With r2SCAN, we obtain for Mg3Cr2O9 in P21/m a volume of 14 A^3/atom.
With r2SCAN, we obtain for hexagonal close-packed Pt a calculated density of 21.02 g/cc, a cohesion energy of 5.62 eV/atom and a density of states at the Fermi level of 1.564 per eV per atom. Measurements on Pt (Fm-3m) find a cohesive energy of 5.852 eV per atom (0 K). Measurements on Pt (cubic, Fm-3m) find a density of 21450 kg/m³ (293 K).
With a search for surface states (r2SCAN), we obtain for lutetium gold oxide (LuAuO<sub>2</sub>) in R-3m a computed total in-gap energy width of surface states of 0.03 eV, a computed extension of filled surface states into the gap from the valence band edge of 0.03 eV and a computed intrusion of empty surface bands into the bulk gap of 0.00 eV.
Calculations on the (001) facet of sodium tungsten sulfide (Na<sub>4</sub>W<sub>5</sub>S<sub>20</sub>) in P1 with r2SCAN+rVV10 yield a surface energy of 0.1 J/m2.
With r2SCAN, we obtain for the Co-Be-Al compound Co<sub>3</sub>BeAl<sub>2</sub> in P4/mmm an E<sub>f</sub> of -0.4 eV/atom.
With r2SCANh, we obtain for silver tantalum oxide (Ag<sub>2</sub>Ta<sub>4</sub>O<sub>11</sub>) in R-3c a magnetic moment per atom of 0.0 Bohr magnetons per atom.
With r2SCAN+rVV10, we obtain for magnesium mercury sulfide (Mg<sub>2</sub>HgS<sub>3</sub>) in Cmc2<sub>1</sub> a calculated density of 4.08 g/cc, a ΔE vs. competing phases of 53 meV/atom and a cohesion energy of 3.43 eV/atom.
With r2SCAN, we obtain for V<sub>O</sub><sup>0</sup> in lead scandium titanium oxide (Pb<sub>2</sub>Sc<sub>4</sub>TiO<sub>12</sub>) in P-1 a M<sub>tot</sub>(with vacancy) − M<sub>tot</sub>(pristine) of 0.00 μ_B.
Calculations on enargite-type Cu<sub>3</sub>PS<sub>4</sub> with r2SCAN yield a volume of 17 A^3/atom. When it is measured, the volume is 17.52 Å³/atom (diffraction).
Calculations on nickel niobium vanadium oxide (Ni<sub>7</sub>Nb<sub>16</sub>VO<sub>48</sub>) in C2 with r2SCAN+U yield an incompressibility of 165 GPa.
Calculations on lithium barium gallium nitride (LiBaGa<sub>3</sub>N<sub>4</sub>) in P4<sub>2</sub>/m with r2SCAN+rVV10 yield a volume of 13 A^3/atom.
Calculations on B3 O8 Tc1 in P212121, no. 19 with r2SCAN+rVV10 yield a calculated density of 2.51 g/cc, a ΔE vs. competing phases of 70 meV/atom and a cohesion energy of 6.09 eV/atom.
With r2SCAN, we obtain for Ti<sub>9</sub>O<sub>4</sub>N<sub>7</sub> in P-3m1 an E<sub>f</sub> of -2.3 eV/atom.
With r2SCAN, we obtain for NiRuSbTe<sub>3</sub> in P2<sub>1</sub> an incompressibility of 86 GPa.
With r2SCAN, we obtain for Mo<sub>4</sub>MnSiB<sub>2</sub> in I4/mcm a shear modulus G of 149 GPa and a modulus of elasticity of 377 GPa.
Calculations on ytterbium aluminum tantalum oxide (Yb<sub>2</sub>AlTaO<sub>6</sub>) in P2<sub>1</sub>/c with r2SCAN yield a shear modulus G of 101 GPa and a modulus of elasticity of 259 GPa.
With r2SCAN, we obtain for the Sc-Mg-Pt compound ScMgPt<sub>2</sub> in Fm-3m a shear modulus G of 28 GPa and a modulus of elasticity of 78 GPa.
With G0W0 with spin-orbit coupling, we obtain for BiSbO<sub>3</sub> in Pnma a computed E<sub>g</sub> of 3.6 eV.
With HSE06, we obtain for AcAs in Fm-3m a computed minimum direct band gap of 0.70 eV.
Calculations on epsilon-NiIn in P6/mmm with RPBE (remark: on (0001)) yield a RPBE potential of zero charge U<sub>PZC</sub> of -0.49 V and an EDL capacitance calculated with the RPBE functional of 17.8 μF/cm².
With r2SCAN, we obtain for Hf<sub>6</sub>Rh<sub>7</sub>As<sub>3</sub>Te<sub>4</sub> in R3 a calculated density of 10.24 g/cc, a ΔE vs. competing phases of 67 meV/atom and a cohesion energy of 5.64 eV/atom.
Calculations on Be1 Ge1 O6 Te1 in P42nm, no. 102 with r2SCAN+rVV10 yield a magnetic moment per atom of 0.0 Bohr magnetons per atom.
With r2SCAN+rVV10, we obtain for calcium scandium selenide (CaSc<sub>2</sub>Se<sub>4</sub>) in R-3m a magnetic moment per atom of 0.0 Bohr magnetons per atom.
With GW (G0W0 from r2SCAN), we obtain for SiC in Pnma a computed E<sub>g</sub> of 3.7 eV. Measurements on SiC (6H, P63mc) find a band gap of 3.02 eV (298 K).